DFT results

According to B3LYP, silver metasilicate (Ag₂SiO₃) [P2₁2₁2₁, orthorhombic] (+0.75% (001) biaxial strain) has a computed bandgap energy of 2.44 eV.

At the r2SCAN50 level, Y₄S₃O₄ [Amm2, orthorhombic] shows a computed bandgap energy of 5.88 eV.

According to DFT-r2SCAN, MoPt2-type Ni₂V (+3% shear, axes [010] and [100]) has a computed bandgap energy of 0.00 eV.

According to N12-SX, C14H10 [P21] has a computed bandgap energy of 3.66 eV.

At the DFT-r2SCAN level, Ti₅Te₄ [I4/m, tetragonal] (+1.6% biaxial strain in (100), no Poisson relaxation) shows a computed bandgap energy of 0.00 eV.

At the DFT-r2SCAN level, MoY₃S₆ [R3̄, rhombohedral] (remark: not the ground state; doubtful: a missing or small moment may come from starting with too little spin, or none) shows a computed bandgap energy of 0.00 eV.

According to DFT-HSE06, Mo2VReTe8 [Imm2] (-1% biaxial strain in the (010) plane) has a computed bandgap energy of 1.04 eV.

At the DFT-HSE06 level, Al₅Cu₃NiRh [P4mm, tetragonal] (+1% (100) biaxial strain) shows a computed bandgap energy of 0.00 eV.

At the DFT-HSE06 level, TaHf₂B₆ [P6/mmm, hexagonal] shows a computed bandgap energy of 0.00 eV.

At the DFT-HSE06 level, Si₂CP₄ [Aea2, orthorhombic] shows a computed bandgap energy of 0.51 eV.

According to HSEsol, HgSr₂Ge [Fm3̄m, cubic] has a computed bandgap energy of 0.19 eV.

According to DFT-r2SCAN, Ta4Mo3 [C2/m] has a computed bandgap energy of 0.00 eV.

At the HSE06+D3 level, C₁₄H₈Hg₂I₄S₆ [P1̄, triclinic] shows a computed bandgap energy of 2.67 eV.

According to LDA (VWN), GdBi2O4Cl [P4/mmm] (-2% biaxial strain in the (001) plane) has a computed bandgap energy of 0.88 eV. As measured, unstrained GdBi2O4Cl (P4/mmm) has a band gap of 2.34 eV (powder, diffuse reflectance).

At the DFT (LDA) level, Ta₅Te₂ [I4/mmm, tetragonal] shows a computed bandgap energy of 0.00 eV.

According to GLLB-SC, BiCuRb₂Cs₃Sb [R3m, rhombohedral] has a computed bandgap energy of 2.24 eV.

According to revPBE0, Al₄In₂As₃P₃ [P3m1, trigonal] (+0.75% (0001) biaxial strain) has a computed bandgap energy of 2.30 eV.

At the HSE06+D3 level, platinum disulfide (PtS₂) [R3̄m, rhombohedral] shows a computed bandgap energy of 2.04 eV. Measurements on PtS2 (P-3m1) find a band gap of 0.7 eV (powder, quoted from Hulliger).

At the DFT-HSE06 level, V₄Ti₃Nb₂ [P3̄m1, trigonal] (+2% (0001) biaxial strain) shows a computed bandgap energy of 0.00 eV.

At the MN12-SX level, 2H-tungsten ditelluride (under uniaxial strain of -1.5% in the [112̄0] direction) shows a computed bandgap energy of 1.24 eV. Measurements on WTe2 (1T', 6-layer polytype) find a band gap of 0.06 eV (quantum spin Hall monolayer on bilayer graphene/6H-SiC, ARPES).

According to DFT-HSE06, Al₄Ni₂RhIr [R3̄m, rhombohedral] has a computed bandgap energy of 0.00 eV.

At the HSE06+D3 level, C₂H₈AtN [C2/m, monoclinic] shows a computed bandgap energy of 4.76 eV.

According to M11, C7Cl9N [Fdd2] has a computed bandgap energy of 9.32 eV.

At the DFT-r2SCAN level, In₂AuAg₃MgCa [R3̄m, rhombohedral] shows a computed bandgap energy of 0.00 eV.

At the DFT-HSE06 level, BaAs₂O₆ [C2/c, monoclinic] (under uniaxial strain of +1.5% in the [001] direction) shows a computed bandgap energy of 4.93 eV.

At the HSEsol level, barium ruthenate (BaRuO₃) [P2₁/m, monoclinic] shows a computed bandgap energy of 1.48 eV.

At the DFT-HSE06 level, BiSrCsBr₆ [P3̄1c, trigonal] (with the lattice vectors of CsCaBiBr₆) shows a computed bandgap energy of 4.65 eV.

At the M08-SO level, C₁₄H₂₄N₂NiO₁₅P₄ [C2/c, monoclinic] (pressurized to 1 GPa) shows a computed bandgap energy of 6.58 eV.

At the r2SCAN+D3(BJ) level, C₃H₁₂GaN [R3m, rhombohedral] (pressurized to 8 GPa) shows a computed bandgap energy of 5.54 eV.

At the DFT-PBEsol level, ordered In₂Se₀.₅S₀.₅ [Amm2, orthorhombic] (+1% (001) biaxial strain) shows a computed bandgap energy of 0.00 eV.

At the DFT-PBEsol level, Sn₂Ca₄S₃O₅ [Pm, monoclinic] (-0.5% (001) biaxial strain) shows a computed bandgap energy of 0.79 eV.

At the Hartree-Fock level, indium sulfide (In₂S₃) [Cm, monoclinic] shows a computed bandgap energy of 8.25 eV. When In2S3 (β, I41/amd) is measured, the band gap is 2.0 eV (direct).